Computed values

Q: What does WC give for FeCu (P4/mmm)?
A: The volume is 11 Å³ per atom.

Q: What does LDA give for tetragonal iron telluride?
A: The density of states within about 0.2 eV of the Fermi level is 0.671 states/eV per atom, the mean Fermi velocity is 3.292 10⁵ m/s, the spin polarisation near the Fermi level is 29.99 % and the largest spin moment on one atom is 2.352 μB.
Measurements on it find an ordered moment of 2 μB (for Fe).

Task: estimate the r²SCAN result for NaSbF6 (Fm-3m) (+0.8% uniaxial strain along [110]).
Answer: electron effective mass 0.95 electron masses

Task: estimate the vdW-DF-C09 result for ScCu2GaO4 (P2/m).
Answer: volume 12 Å³ per atom

Task: estimate the revPBE+D3(BJ) result for InTe (C2/m) (remark: doubtful: it relaxed to a cell whose proportions differ from the given one's by over 8%; without LO-TO splitting).
Answer: highest zone-center phonon 182 cm⁻¹

Q: What does r²SCAN give for 3R-MoSSe (R3m, No. 160) (-2% uniaxial strain along [11-20])?
A: The calculated smallest direct gap is 1.850 eV.

Task: estimate the PBE result for LiLa$_{4}$AuO$_{8}$ (Cmmm, No. 65) (+4.5% uniaxial strain along [001], other dimensions held).
Answer: electron effective mass 1.19 electron masses

Q: What does PBE give for technetium mononitride (P6$_{3}$/mmc, No. 194) (+2.4% biaxial strain in the (0001) plane, other dimensions held) (remark: doubtful)?
A: The energy relative to the unstrained cell is 21.43 meV/atom.

Q: What does MACE-MPA-0+D3(BJ) (machine-learned potential) give for magnesium germanium nitride (R$\bar{3}$m, No. 166) (+1% biaxial strain in the (0001) plane) (remark: without LO-TO splitting)?
A: The highest zone-center phonon is 626 cm⁻¹.

Q: What does PBEsol give for KLiNb2O6 (R32) (at 16 GPa)?
A: The calculated smallest direct gap is 2.197 eV.

Task: estimate the HSE06 result for LuYAl₂O₆ (No. 51) (67% unlike-species pairs, Pmma ordering) (remark: doubtful: it includes the strain energy of another functional's geometry).
Answer: energy relative to the Imm2 order 0.583 meV/atom

Task: estimate the SevenNet-0 (machine-learned potential) result for potassium arsenite (R$\bar{3}$m, No. 166).
Answer: bulk modulus 91 GPa

Q: What does mBJ give for nitratine (sodium nitrate) (R$\bar{3}$c, No. 167)?
A: The calculated smallest direct gap is 5.425 eV.

Q: What does SCAN give for CsCl-type nickel monoaluminide (at 12 GPa)?
A: The volume is 11 Å³ per atom.
Measurements on NiAl (Pm-3m) at ambient pressure find a volume of 11.96 Å³/atom (diffraction).

Task: estimate the MACE-MPA-0 (machine-learned potential) result for HgZnSeTe (P2, No. 3).
Answer: shear modulus (Hill average) 14.51 GPa and Young's modulus (Hill average) 37.27 GPa

Task: estimate the PBE result for PdNiGe (P3m1, No. 156) (-1.6% biaxial strain in the (0001) plane).
Answer: density of states within about 0.2 eV of the Fermi level 0.444 states/eV per atom, energy relative to the unstrained cell 2.124 meV/atom and mean in-plane stress, positive in tension -1.566 GPa